Q: What does DFT-PBEsol give for Au2 Mg1 Sc3 in #123?
A: The V/N is 20.0 Å³ per atom.

Task: estimate the BEEF-vdW result for Ni3PdB2 in Pm.
Answer: V/N 10.5 Å³ per atom

When Se2 Ta1 (P63/mmc) is measured, the volume is 21.58 Å³/atom (diffraction).
Q: What does HSE06+D3(BJ) give for Se2 Ta1 in #12?
A: The V/N is 20.2 Å³ per atom.

Task: estimate the r2SCAN+D4 result for As1 Cl1 Se1 in #186.
Answer: V/N 24.2 Å³ per atom

Q: What does DFT-HSE06 give for Ba2 Ca1 S4 Sr1 in #65?
A: The V/N is 29.4 Å³ per atom.

Task: estimate the DFT-PBEsol result for MgHg2SSe2 in Cmc21.
Answer: V/N 26.6 Å³ per atom

Task: estimate the DFT-r2SCAN result for Rh1 Ta5 in #123.
Answer: V/N 17.2 Å³ per atom

Task: estimate the DFT-r2SCAN result for SrRh2Al2 in P4/nmm.
Answer: V/N 19.0 Å³ per atom

Q: What does PET-OMAD-S (machine-learned potential) give for In4 Pd1 Sr1 in #11?
A: The V/N is 24.0 Å³ per atom.

Measurements on Ba2 H1 N1 (R-3m) find a volume of 23.97 Å³/atom (293 K, diffraction).
Task: estimate the DFT-r2SCAN result for Ba2 H1 N1 in #164.
Answer: V/N 23.0 Å³ per atom

Task: estimate the PET-MAD-S 1.6 (machine-learned potential) result for Mg2 Ra1 S3 in #71.
Answer: V/N 24.1 Å³ per atom

Task: estimate the DFT-r2SCAN result for Ni1 P1 Sc1 in #62.
Answer: V/N 13.9 Å³ per atom

Task: estimate the DFT-HSE06 result for Au8 Ba6 Pd8 Pt1 Ru1 in #3.
Answer: V/N 21.5 Å³ per atom

Task: estimate the r2SCAN+D4 result for RbK2Br3 in P1.
Answer: V/N 37.6 Å³ per atom

Task: estimate the DFT-PBEsol result for TiVN in P4/nmm.
Answer: V/N 10.8 Å³ per atom

Task: estimate the DFT-PBEsol result for Au2 Hg1 Zn1 Zr4 in #65.
Answer: V/N 19.0 Å³ per atom

Task: estimate the DFT-PBEsol result for Sc8S in P-62m.
Answer: V/N 21.7 Å³ per atom

Q: What does PET-OMat-S (machine-learned potential) give for CrMo3B4 in Cm?
A: The V/N is 9.9 Å³ per atom.

Task: estimate the HSE12s result for Be2SnGeP4 in I-4.
Answer: V/N 18.4 Å³ per atom

Task: estimate the DFT-PBEsol result for TiNiGeSi in Pmn21.
Answer: V/N 13.5 Å³ per atom

Task: estimate the DFT-PBEsol result for Ca1 Ga6 Ir1 in #123.
Answer: V/N 18.7 Å³ per atom

Task: estimate the DFT-r2SCAN result for IrTe5 in C2/m.
Answer: V/N 28.8 Å³ per atom

Q: What does OFR2 give for Ba2Hf3O8 in C2/m?
A: The V/N is 16.0 Å³ per atom.

Task: estimate the rVV10 result for Pt1 Se6 Sn2 in #162.
Answer: V/N 25.7 Å³ per atom